r2SCAN+SOC gives trigonal CuLaS<sub>2</sub> (space group P3m1) (+0.75% [0001]/[1-100] shear strain) a strain-induced change in total energy of 0.086 meV/atom and a shear stress component of 0.163 GPa.

PBEsol+DMFT predicts that hexagonal VScB<sub>4</sub> (space group P6/mmm) has a largest lasting magnetic moment of any d shell in the paramagnetic regime of 0.049 Bohr magnetons, a maximum instantaneous local moment of a d shell of 1.766 Bohr magnetons and a mass enhancement m*/m of 1.112.

HSE predicts that rhombohedral PbGe<sub>4</sub>SSe<sub>4</sub> (space group R3m) has a volume per atom of 24.0 Å³/atom.

r²SCAN gives monoclinic LaGdON (space group P2/m) (remark: doubtful: the cell and its end members may not have kept one structure) an E<sub>mix</sub> (ref. GdLaO<sub>2</sub> and GdLaN<sub>2</sub>, both R-3m) of -54.43 meV/atom.

r²SCAN predicts that cubic IrNiMg<sub>2</sub> (space group Fm-3m) has a near-Fermi-level density of states (DOS, window half-width ≈ 0.2 eV) of 0.390 states/eV per atom, a Fermi-surface average of v<sub>F</sub> of 6.780 10⁵ m/s, a G<sub>VRH</sub> of 63.64 GPa, a VRH Young's modulus of 164.0 GPa, a single-crystal elastic constant C11 of 175.8 GPa and a single-crystal elastic constant C12 of 105.8 GPa.

HSE gives triclinic ordered Mo<sub>0.5</sub>W<sub>0.5</sub>F<sub>5</sub> (space group P-1) a net magnetic moment μ of 0.17 μB per atom.

r²SCAN gives trigonal LuMg<sub>2</sub>As<sub>2</sub> (space group P-3m1) (using the Mg<sub>2</sub>LaAs<sub>2</sub> cell parameters) a near-Fermi-level density of states (DOS, window half-width ≈ 0.2 eV) of 0.387 states/eV per atom.

GGA-PBEsol predicts that CuAu-ordered copper indium sulfide (space group P-4m2) (ε<sub>biax</sub> = -0.5% in the (001) plane) (remark: without LO-TO splitting) has a highest phonon wavenumber at q = 0 (without LO–TO splitting) of 306 cm-1. Experiment gives unstrained CuInS2 (I-42d) a highest zone-centre phonon of 328 cm⁻¹ (infrared spectroscopy).

MACE-MPA-0+D3(BJ) (machine-learned potential) gives triclinic ordered MoSe<sub>1.25</sub>S<sub>0.25</sub>Te<sub>0.5</sub> (space group P1) a formation enthalpy of -0.61 eV atom⁻¹.

LAK predicts that tetragonal ScSi<sub>2</sub>NbO<sub>8</sub> (space group I-4m2) has a calculated band gap of 3.47 eV.

MACE-MPA-0 (machine-learned potential) gives tetragonal Ni<sub>2</sub>GeS<sub>4</sub> (space group I-42m) a compression modulus of 41 GPa.

r²SCAN predicts that orthorhombic TaSi<sub>3</sub>CGe<sub>3</sub> (space group Pmm2) has a formation enthalpy of 0.26 eV atom⁻¹.

GGA-PBEsol predicts that orthorhombic Pd<sub>2</sub>GaNb (space group F222) has a near-Fermi-level density of states (DOS, window half-width ≈ 0.4 eV) of 0.514 states/eV per atom and a maximum phonon frequency at Γ (simulation cell) of 237.0 cm-1.

r²SCAN gives tetragonal Nb<sub>2</sub>CuSb<sub>3</sub> (space group P-4m2) a volume per atom of 19.8 Å³/atom.

HSE03 predicts that tetragonal ZrCo<sub>2</sub>Ge<sub>2</sub> (space group I4/mmm) has a lowest optical phonon frequency at Γ (imaginary shown as negative) of 142.8 cm-1.

TASK gives orthorhombic Ca<sub>2</sub>MgS<sub>3</sub> (space group Immm) a calculated band gap of 3.87 eV.